First-principles data

Formula & Space group & System & Theory & Remark & Computed band gap [eV] & measured \\
\hline
MnRh2Pb4 & P4/mmm & - & PBEsol+DMFT & not the ground state & 0.00 & - \\
Pb6S2SeTe3 & C2/m & (001) plane strained biaxially by +1.5%, remaining dimensions unchanged & MN12-SX & - & 1.40 & - \\
PbHgSe2 & P3m1 & - & PBE0 & - & 1.62 & - \\
ordered Cu2ZrTe2.5S0.5 & Cm & +1.5% biaxial strain parallel to (001) & HSE06 & - & 0.83 & - \\
Ti2Nb2MoNi & P4mm & (110) plane strained biaxially by +3%, remaining dimensions unchanged & HSE06 & - & 0.00 & - \\
GaAlBSb3 & Cm & - & GW (G₀W₀@r²SCAN) & - & 0.73 & - \\
CaSc2Pt3 & P4/mmm & [001] axis strained uniaxially by -1.5% & PBEsol & - & 0.00 & - \\
Cd2SSe & P3m1 & +2.25% shear strain between [11-20] and [1-100] & HSE06@PBE & - & 1.46 & - \\
TlInF6 & R-3 & on the lattice of TlGaF6 & r²SCAN & - & 3.55 & - \\
Na8Mo2N4SO3 & P1 & external pressure of 5 GPa & HSE06 & - & 3.64 & - \\
LaCdIn & P6_3mc & - & r²SCAN & - & 0.00 & - \\
Se3Te2 & Cc & (001) plane strained biaxially by +3.6%, remaining dimensions unchanged & MGGAC & - & 1.49 & Te0.4Se0.6 (alloy, P3121): band gap 1.25 eV (film, transmittance and reflectance) \\
TiNbMn4 & P-3m1 & - & MVS & - & 0.00 & - \\
Cu3Se2 & R32 & +1.2% biaxial strain parallel to (0001) & OFR2 & - & 0.00 & - \\
KBrF6 & R-3m & - & HSE06 & - & 4.92 & - \\
C16H12Se2 & P21/c & - & HSE06+D3 & - & 2.32 & - \\
W2Co3PtNi2 & Pmm2 & with the lattice vectors of Fe2Co3PtNi2 & PBEsol+DMFT & - & 0.00 & - \\
YAg3Sb2 & P-3m1 & with the lattice vectors of LaAg3Sb2 & HSE06 & - & 0.15 & - \\
CH4N2O & P2_12_12 & external pressure of 0.5 GPa & AK13 & - & 6.39 & - \\
Zr5Cu3 & P4/mmm & - & SCAN & - & 0.00 & - \\
C2H7N3O2 & P-1 & -1.2% biaxial strain parallel to (010) & B3LYP & - & 5.43 & - \\
W2Si & P-31m & +1% biaxial strain parallel to (0001) & PBEsol & - & 0.00 & - \\
Li3NbS2Se2 & Cc & ordered Cc structure with 53% unlike-atom pairs & HSE06 & doubtful: a label or description may not fit the structure that was computed & 3.42 & - \\
BaAs3 & C2/m & [001] axis strained uniaxially by +2% & HSE06 & - & 0.00 & - \\